Sc₂YBN₄ in I4/mmm, No. 139 by PET-OMAD-S (machine-learned potential) -> shear modulus (VRH average) 76.37 GPa, isotropic Young's modulus in the Voigt–Reuss–Hill (VRH) scheme 197.6 GPa, C11 244.7 GPa, C12 42.28 GPa, C13 97.10 GPa, C33 647.5 GPa
Cd₅S₄Se in Cm, No. 8, biaxial ε∥ = +1%, (010) plane by PET-OMAD-S (machine-learned potential) -> strain energy Es 1.369 meV/atom, mean in-plane stress σ∥ (positive = tensile) 0.852 GPa
GeSi₇ in Amm2, No. 38, biaxial ε∥ = -0.5%, (100) plane by PBE0 -> computed energy band gap 1.78 eV
ZnCdMgO₃ in P-3m1, No. 164, (11-20) plane strained biaxially by +2%, remaining dimensions unchanged by DFT (PBEsol) -> strain energy Es 8.583 meV/atom, mean in-plane stress σ∥ (positive = tensile) 6.782 GPa
OsIrLi₂O₆ in R3, No. 146 by DFT (PBEsol) -> mean atomic volume 9.7 Å³/atom
Ta₂LiKO₆ in R32, No. 155, at 4.5 GPa by DFT (PBE) -> mean atomic volume 11.8 Å³/atom
Pd₂BaPSb in P4mm, No. 99 by DFT (PBEsol) -> formation enthalpy -0.75 eV/atom
rock salt indium nitride by DFT (PBEsol) -> mean atomic volume 12.5 Å³/atom; vs measured: InN (P63mc): volume = 15.39 Å³/atom (diffraction)
hafnium germanate in Cmmm, No. 65, +1.8% [001]/[100] shear strain by GW (G0W0 from PBE) -> computed energy band gap 3.27 eV
HfSiC₂ in P3m1, No. 156 by DFT (PBE) -> formation enthalpy -0.13 eV/atom
H2Sb2HfO6 in P-3m1, at 3 GPa by HSE06@PBE -> computed direct gap Eg,dir 4.947 eV
WMo2C3 in P-6m2 by DFT (PBE) -> mean atomic volume 10.4 Å³/atom
Sc₂GaH₉ in P-3m1, No. 164 by DFT (PBE) -> hole effective mass (harmonic mean over directions) 0.697 m_e
protactinium oxytribromide in C2/m, No. 12, +1.2% [100]/[010] shear strain by r2SCAN+D3(BJ) -> computed direct gap Eg,dir 2.069 eV
NaLiGe2 in Imm2 by DFT (PBEsol) -> formation enthalpy 0.10 eV/atom
Ir2RhAl3 in P4/mmm by DFT (PBEsol) (remark: doubtful) -> density of electronic states g(E) within roughly 0.2 eV on either side of the Fermi level 0.242 states/eV per atom
Ga₃PAsSb in P3m1, No. 156 by MACE-MPA-0 (machine-learned potential) -> formation enthalpy -0.26 eV/atom
ZrHfN in Pm, No. 6 by DFT-LDA -> density of electronic states g(E) within roughly 0.4 eV on either side of the Fermi level 0.485 states/eV per atom
Cs2AuPI6 in P4/mmm by DFT (PBEsol) -> formation enthalpy -0.85 eV/atom
palladium monosilicide in P2₁3, No. 198 by DFT (PBEsol) -> formation enthalpy -0.46 eV/atom; vs measured: PdSi (Pnma): formation enthalpy = -57.8 kJ/mol, or -0.3 eV/atom
ZrHf₄N₅ in R-3m, No. 166 by DFT (PBEsol) -> formation enthalpy -1.98 eV/atom
LaYAl2S6 in R32, -1.2% biaxial strain in the (0001) plane by DFT (PBEsol) -> strain energy Es 3.262 meV/atom, mean in-plane stress σ∥ (positive = tensile) -2.198 GPa
Ta₃SbO₁₀ in Pmm2, No. 25 by r2SCAN+D3(BJ) -> formation enthalpy -2.65 eV/atom
ZnCdS₂ in P3m1, No. 156, biaxial ε∥ = +3%, (11-20) plane by HSE06@PBE -> computed energy band gap 2.05 eV
PbCs₂GeBr₆ in P4/mmm, No. 123, lattice fixed to that of Cs₂PbGeI₆ by DFT (PBE) -> computed direct gap Eg,dir 1.629 eV
ZnCa₃O₄ in R-3m, No. 166 by MACE-MPA-0 (machine-learned potential) (remark: without LO-TO splitting) -> ω_max(Γ) 536 1/cm
NbSeTe in P6₃mc, No. 186 by rev-vdW-DF2 -> C33 56.09 GPa, C44 7.34 GPa, Voigt-Reuss-Hill Poisson ratio ν_VRH 0.285
BaSrTi2O6 in P4mm, +2.4% uniaxial strain along [100], other dimensions held by DFT (PBEsol) -> computed energy band gap 1.78 eV; vs measured: Ba0.5Sr0.5TiO3 (alloy, Pm-3m): optical gap = 3.2 eV (film, spin-coated at 8000 rpm on Si(100), annealed 850 C, reflectance Tauc plot)
rock-salt LaP in Fm-3m, +3.6% shear strain between [110] and [001] by WC (remark: doubtful) -> density of electronic states g(E) within roughly 0.2 eV on either side of the Fermi level 0.115 states/eV per atom
Pt₆MoNb in P-6m2, No. 187, +2% [0001] uniaxial strain by PET-OMat-S (machine-learned potential) -> strain energy Es 5.386 meV/atom, uniaxial stress (tension positive) 5.381 GPa
ferroelectric orthorhombic zirconia, +1.5% [001] uniaxial strain by PBE0@PBE -> computed direct gap Eg,dir 6.694 eV; vs measured: unstrained ZrO2 (monoclinic, P21/c): smallest direct gap = 5.3 eV (electron energy loss spectroscopy)
Zn₄Te₃Se in P-43m, No. 215 by DFT-LDA -> calculated density 5.844 g/cc, nearest-neighbor distance averaged over all atoms 2.508 angstrom, lattice parameter a 5.901 angstrom, average nearest-neighbor distance at the 4-coordinate Zn site 2.556 angstrom